DFT results

crystal, space group, system, method, computed smallest direct gap [eV], experiment
PbSrZr2O6, P4/mmm, -, HSE06@PBE, 4.499, -
AgLiTe (silver lithium telluride), #62, -, DFT (LDA), 0.527, -
Mg2Si, Fm-3m, -, PBE0, 3.258, smallest direct gap 2.17 eV
ordered Ga1.5Al0.5O3, #8, "(100) biaxial strain, ε = -0.5%", RPBE, 2.617, "Ga1.5Al0.5O3 (alloy, monoclinic beta, C2/m): band gap 5.15 eV (film, XPS energy loss onset)"